## tetragonal Rh<sub>2</sub>MgSi (space group P4/mmm)
PBEsol results
near-Fermi-level density of states (DOS, window half-width ≈ 0.4 eV): 0.343 states/eV per atom

## PtNi, (001) slab, about 8 Å thick, with Ru for the outermost Ni
r²SCAN results
remark: doubtful
net magnetization: 0.94 Bohr magnetons per atom

## orthorhombic PdTiSi (space group Pnma), arsenic substitutional on silicon (AsSi), 1 in 16
r²SCAN+D3(BJ)-ATM results
substitution energy E<sub>sub</sub>: 0.08 eV

## hexagonal MnLa<sub>4</sub>OSe<sub>6</sub> (space group P6<sub>3</sub>mc), hafnium substitutional on lanthanum (HfLa) (site 1 of 2), 1 in 8
HSE06 results
remark: doubtful: it includes the strain energy of another functional's geometry
substitution energy E<sub>sub</sub>: 3.59 eV

## tetragonal AlPd<sub>7</sub>Ge<sub>2</sub> (space group I4/mmm), (100) face, 6.0 Å film
HSE06 results
remark: doubtful: it includes the strain energy of another functional's geometry
surface energy per unit area: 1.27 J/m2

## tetragonal VYGe (space group P4/nmm), (001) face, 7.6 Å film
r²SCAN+D3(BJ) results
near-Fermi-level density of states (DOS, window half-width ≈ 0.2 eV): 0.984 states/eV per atom
spin polarization near E<sub>F</sub>: 12.03 %
largest atomic spin magnetic moment: 0.028 μ_B

## Hf3Mo2Pd (space group Cmmm), (010) surface, 13.7 Å film
HISS results
workfunction: 4.64 eV

## TiInAgS<sub>3</sub>, (010) slab, about 8 Å thick (on the ordered crystal's own axes), with Li for the outermost In
PBEsol results
CBM depth below vacuum: 4.38 eV

## tetragonal Ru<sub>2</sub>YGe<sub>2</sub> (space group I4/mmm)
r²SCAN results
near-Fermi-level density of states (DOS, window half-width ≈ 0.2 eV): 0.476 states/eV per atom

## rhombohedral CuPt<sub>3</sub>Ca<sub>2</sub> (space group R-3m), cobalt substitutional on copper (CoCu), 1 in 4
r²SCAN results
near-Fermi-level density of states (DOS, window half-width ≈ 0.4 eV): 0.481 states/eV per atom
spin polarization near E<sub>F</sub>: -4.87 %
M<sub>tot</sub> per cell: 2.16 μ_B
largest atomic spin magnetic moment: 1.979 μ_B

## chalcopyrite MgSiAs2 (space group I-42d)
WC results
calculated widest gap in the density of states around E<sub>F</sub>: 1.158 eV
calculated gap between the highest occupied and lowest unoccupied levels: 1.158 eV
expt.: band gap = 1.83 eV

## L21 GaNi<sub>2</sub>Nb, (110) face, 4.2 Å film
MS1 results
remark: doubtful: it includes the strain energy of another functional's geometry
surface energy per unit area: 2.00 J/m2